Calculated properties

Q: What does GAM give for BaSrY₄O₈ in F-43m, no. 216?
A: The heat of formation is -2.93 eV per atom.

Q: What does vdW-DF3-opt2 give for TlF in P4/nmm, no. 129 (at 0.5 GPa)?
A: The average volume per atom is 20.8 Å³ per atom.
When TlF (P4/nmm) at ambient pressure is measured, the volume is 21.91 Å³/atom (diffraction).

Task: estimate the BEEF-vdW result for NaLiNi₂O₄ in P-1, no. 2.
Answer: mean density of states in a window of roughly ±0.4 eV centred on EF 0.251 states/eV per atom, spin polarization P close to the Fermi level 74.77 %, largest local spin magnetic moment μ_spin 0.773 Bohr magnetons and formation energy referenced to the P21/c phases of NaNiO₂ and LiNiO₂ 18.65 meV per atom

Q: What does SCAN+rVV10 give for Ni₅SiAs in P4/mmm, no. 123?
A: The mean density of states in a window of roughly ±0.2 eV centred on EF is 0.522 states/eV per atom.

Q: What does HISS give for PtPdSi₄ in P4/mmm, no. 123 (at 5 GPa) (remark: without LO-TO splitting)?
A: The ω_max(Γ) is 450 1/cm.

Q: What does optB88-vdW give for Lu₂SbTe in R3m, no. 160?
A: The heat of formation is -1.05 eV per atom.

Task: estimate the DFT-r2SCAN result for YNi2P2 in P-3m1.
Answer: average volume per atom 15.6 Å³ per atom

Task: estimate the AM05 result for Rb₂MoCl₄Br₂ in I4/mmm, no. 139.
Answer: average volume per atom 31.0 Å³ per atom